How well do first-principles methods describe C4H4CdN6S4 (C2/c)?

Volume. Calculations give 13.51 Å³/atom with r2SCAN+rVV10. Experiment gives 13.90 Å³/atom (293 K, diffraction).